DFT results

[r2SCAN+SOC] Mg3RhAg2 (#123): volume = 17 Å³ per atom
[PET-OMAD-S (machine-learned potential)] Pb5S2SeTe2 (C2/m): volume = 29 Å³ per atom
[HISS] FeCoNi6 (#225): volume = 11 Å³ per atom
[PET-MAD-S 1.6 (machine-learned potential)] La3YNi4O10 (#6): volume = 13 Å³ per atom
[SevenNet-0 (machine-learned potential)] YBO2Se (#36): volume = 20 Å³ per atom
[DFT-HSE06] Y5GaGe3 (#8): volume = 24 Å³ per atom
[MACE-MPA-0 (machine-learned potential)] La2TaN3O (Immm): volume = 15 Å³ per atom
[rVV10] ZnSe (P4/nmm): volume = 23 Å³ per atom [expt.: ZnSe (F-43m): volume 22.55 Å³/atom (diffraction)]
[DFT-PBEsol] LiAlSiGeO6 (P2): volume = 14 Å³ per atom
[HSE03] CaTi2Ga4 (#139): volume = 18 Å³ per atom
[DFT-PBEsol] GaAlO3 (#161): volume = 9 Å³ per atom
[HSE06+D3] SbTeBr (P3m1): volume = 33 Å³ per atom
[DFT-PBEsol] Rb3LiAg2Bi2 (Pm): volume = 35 Å³ per atom
[PET-OMAD-S (machine-learned potential)] WTiO4 (I41md): volume = 11 Å³ per atom
[r2SCAN+SOC] LaHfRh2 (P4/mmm): volume = 20 Å³ per atom
[SevenNet-0 (machine-learned potential)] ZrPt8 (I4/mmm): volume = 16 Å³ per atom
[DFT-r2SCAN] ordered Hf0.25Zr0.75Sb0.5P0.5 (#8): volume = 21 Å³ per atom
[r2SCAN+D3(BJ)-ATM] Zr4Ta2C5 (#12): volume = 13 Å³ per atom
[r2SCAN+rVV10] CdSnAs2 (#115): volume = 28 Å³ per atom
[MACE-MPA-0+D3(BJ) (machine-learned potential)] Be2H3BO5 (#1): volume = 8 Å³ per atom
[DFT (LDA)] ordered In0.75Ga0.25Te0.75Se0.25 (#1): volume = 26 Å³ per atom
[DFT-r2SCAN] ordered CdSe0.5Te0.5 (#26): volume = 32 Å³ per atom
[PET-OMat-S (machine-learned potential)] VCr2Mn (#139): volume = 12 Å³ per atom
[DFT (LDA)] WIr2Al (#123): volume = 14 Å³ per atom
[DFT-PBEsol] ordered Ga0.25Al0.75Sb (#8): volume = 29 Å³ per atom
[MACE-MPA-0 (machine-learned potential)] Mn3Rh2Se8 (#12) (remark: not the ground state): volume = 22 Å³ per atom
[PET-MAD-S 1.6 (machine-learned potential)] Ta8Pt (#69): volume = 18 Å³ per atom
[SevenNet-l3i5 (machine-learned potential)] MoRh2Cu (I4/mmm): volume = 14 Å³ per atom
[MACE-MPA-0 (machine-learned potential)] Sr2CuSO2 (#71): volume = 18 Å³ per atom
[DFT-PBEsol] W2NiIr3Co2 (#6): volume = 13 Å³ per atom
[PET-MAD-S 1.6 (machine-learned potential)] W5Ag2 (#12): volume = 16 Å³ per atom
[SevenNet-0 (machine-learned potential)] VMo3B4 (#6): volume = 10 Å³ per atom